Calculated properties

1. WO3 (P-421m, #113): GGA-PBEsol length of lattice vector a 7.575 angstrom, c-axis lattice parameter 3.880 angstrom, calculated density 6.918 g/cm³, mean nearest-neighbour (NN) spacing 1.788 angstrom; vs experiment: WO3 (P21/c): density = 7.16 g/cm³
2. HfNiCuAl (P-3m1, #164): r2SCAN meta-GGA length of lattice vector a 4.116 angstrom, c-axis lattice parameter 7.958 angstrom, calculated density 9.323 g/cm³, mean nearest-neighbour (NN) spacing 2.501 angstrom
3. Ca4As2ClI (R-3m, #166), R-3m order with 40% unlike pairs: r2SCAN meta-GGA length of lattice vector a 4.334 angstrom, c-axis lattice parameter 42.61 angstrom, calculated density 3.396 g/cm³, mean nearest-neighbour (NN) spacing 2.989 angstrom
4. Sc3AlO (Pm-3m, #221), +3% biaxial strain in the (111) plane: r2SCAN meta-GGA length of lattice vector a 4.446 angstrom, calculated density 3.365 g/cm³, mean nearest-neighbour (NN) spacing 2.398 angstrom, d_min(O–first shell) 2.223 angstrom, longest O–X distance (X = first-shell neighbor) 2.223 angstrom, strain along the (111) plane normal -1.589 %
5. Bi3GaS3Te3 (Pm, #6), -1.2% biaxial strain in the (001) plane: r2SCAN+rVV10 length of lattice vector a 7.045 angstrom, lattice constant b 4.069 angstrom, c-axis lattice parameter 10.77 angstrom, calculated density 6.609 g/cm³, mean nearest-neighbour (NN) spacing 2.674 angstrom, d_min(Te–first shell) 2.657 angstrom
6. Ba6MoW3O18 (R3): r2SCAN meta-GGA length of lattice vector a 10.16 angstrom, c-axis lattice parameter 13.98 angstrom, calculated density 7.015 g/cm³, mean nearest-neighbour (NN) spacing 2.086 angstrom
7. InGa6As5Bi2 (Imm2), +2.25% biaxial strain in the (001) plane: r2SCAN meta-GGA length of lattice vector a 4.253 angstrom, lattice constant b 4.285 angstrom, c-axis lattice parameter 40.84 angstrom, calculated density 5.914 g/cm³, mean nearest-neighbour (NN) spacing 2.562 angstrom, d_min(As–first shell) 2.513 angstrom
8. Sc2MnPt9 (P4/mmm, #123): r2SCAN meta-GGA length of lattice vector a 3.961 angstrom, c-axis lattice parameter 11.85 angstrom, calculated density 16.97 g/cm³, mean nearest-neighbour (NN) spacing 2.785 angstrom
9. Rb2GeBr2I2 (I4/mmm, #139): HSE06 hybrid DFT length of lattice vector a 5.536 angstrom, c-axis lattice parameter 18.50 angstrom, calculated density 3.851 g/cm³, mean nearest-neighbour (NN) spacing 3.109 angstrom, d_min(Ge–first shell) 2.768 angstrom, longest Ge–X distance (X = first-shell neighbor) 3.011 angstrom
10. La2Bi2O4I3Br (I4mm, #107): HSE06+D3 length of lattice vector a 5.709 angstrom, c-axis lattice parameter 18.59 angstrom, calculated density 6.692 g/cm³, mean nearest-neighbour (NN) spacing 2.690 angstrom
11. Pb2Zn3S5 (R3m, #160), at 4.5 GPa: HSE06 hybrid DFT length of lattice vector a 3.819 angstrom, c-axis lattice parameter 55.02 angstrom, calculated density 5.525 g/cm³, mean nearest-neighbour (NN) spacing 2.393 angstrom, d_min(Zn–first shell) 2.288 angstrom, longest Zn–X distance (X = first-shell neighbor) 2.399 angstrom
12. YScTaNbO8 (P2): r2SCAN meta-GGA length of lattice vector a 4.986 angstrom, lattice constant b 5.658 angstrom, c-axis lattice parameter 5.183 angstrom, calculated density 6.095 g/cm³, mean nearest-neighbour (NN) spacing 1.960 angstrom, β angle of the conventional unit cell 93.28 °
13. SmNiRuGe2 (I-4m2), at 4.5 GPa: GGA-PBEsol length of lattice vector a 3.976 angstrom, c-axis lattice parameter 10.39 angstrom, calculated density 9.208 g/cm³, mean nearest-neighbour (NN) spacing 2.520 angstrom, d_min(Sm–first shell) 3.096 angstrom, longest Sm–X distance (X = first-shell neighbor) 3.271 angstrom
14. BaLaMn2S5 (P4/mmm, #123), -1.5% biaxial strain in the (001) plane: GGA-PBEsol length of lattice vector a 4.608 angstrom, c-axis lattice parameter 8.899 angstrom, calculated density 4.802 g/cm³, mean nearest-neighbour (NN) spacing 2.491 angstrom, d_min(S–first shell) 2.306 angstrom, longest S–X distance (X = first-shell neighbor) 2.329 angstrom
15. TaNb4Mo5 (P4/mmm): r2SCAN meta-GGA length of lattice vector a 3.219 angstrom, c-axis lattice parameter 16.11 angstrom, calculated density 10.27 g/cm³, mean nearest-neighbour (NN) spacing 2.787 angstrom
16. NbMoCr3C2 (Cm, #8), -1% uniaxial strain along [001]: r2SCAN meta-GGA length of lattice vector a 8.553 angstrom, lattice constant b 2.930 angstrom, c-axis lattice parameter 6.569 angstrom, calculated density 8.188 g/cm³, mean nearest-neighbour (NN) spacing 2.128 angstrom, d_min(Cr–first shell) 2.035 angstrom
17. V6Cu3Ag (Amm2, #38): r2SCAN meta-GGA length of lattice vector a 4.302 angstrom, lattice constant b 4.301 angstrom, c-axis lattice parameter 14.22 angstrom, calculated density 7.625 g/cm³, mean nearest-neighbour (NN) spacing 2.546 angstrom, d_min(Ag–first shell) 2.556 angstrom
18. MnPd2Ag (P4/mmm), at 16 GPa: GGA-PBEsol length of lattice vector a 3.871 angstrom, c-axis lattice parameter 3.654 angstrom, calculated density 11.39 g/cm³, mean nearest-neighbour (NN) spacing 2.662 angstrom, average Mn-site bond length (12 nearest neighbors) 2.687 angstrom
19. Ag2BiAsSe4 (Imma), at 2 GPa: r2SCAN meta-GGA length of lattice vector a 7.897 angstrom, lattice constant b 8.103 angstrom, c-axis lattice parameter 11.29 angstrom, calculated density 7.497 g/cm³, mean nearest-neighbour (NN) spacing 2.792 angstrom, d_min(Ag–first shell) 2.755 angstrom
20. C5H9NO6S (P-1, #2): HSE06+D3 length of lattice vector a 5.650 angstrom, lattice constant b 8.931 angstrom, c-axis lattice parameter 9.620 angstrom, calculated density 1.643 g/cm³, mean nearest-neighbour (NN) spacing 1.135 angstrom, d_min(H–first shell) 1.016 angstrom; vs experiment: a = 5.666, b = 9.015, c = 9.775 Å (295 K, X-ray diffraction, on the paper's own axes)
21. 15R-ZnS (R3m), +1.5% uniaxial strain along [0001]: HSE06 hybrid DFT length of lattice vector a 3.825 angstrom, c-axis lattice parameter 47.76 angstrom, calculated density 4.011 g/cm³, mean nearest-neighbour (NN) spacing 2.354 angstrom, d_min(Zn–first shell) 2.353 angstrom, longest Zn–X distance (X = first-shell neighbor) 2.371 angstrom; vs experiment: unstrained ZnS (15R, R3m): a = 3.822, c = 46.79 Å (hexagonal axes); unstrained ZnS (hexagonal, P63mc): density = 4.09 g/cm³
22. Pt2TaS6 (C2/m): rVV10 length of lattice vector a 11.56 angstrom, lattice constant b 3.569 angstrom, c-axis lattice parameter 9.976 angstrom, calculated density 6.820 g/cm³, mean nearest-neighbour (NN) spacing 2.442 angstrom, β angle of the conventional unit cell 115.4 °
23. Cs2Ag2ZrSe4 (C222, #21), C222 order with 50% unlike pairs: r2SCAN meta-GGA length of lattice vector a 6.026 angstrom, lattice constant b 14.93 angstrom, c-axis lattice parameter 6.273 angstrom, calculated density 5.229 g/cm³, mean nearest-neighbour (NN) spacing 2.847 angstrom
24. C6F4I2 (P21/c), -2% biaxial strain in the (001) plane: HSE06+D3 length of lattice vector a 7.982 angstrom, lattice constant b 5.937 angstrom, c-axis lattice parameter 9.553 angstrom, calculated density 2.995 g/cm³, mean nearest-neighbour (NN) spacing 1.466 angstrom, d_min(F–first shell) 1.336 angstrom; vs experiment: C6F4I2 (P21/c): a = 6.219, b = 11.617, c = 5.788 Å (180 K, X-ray diffraction, on the paper's own axes)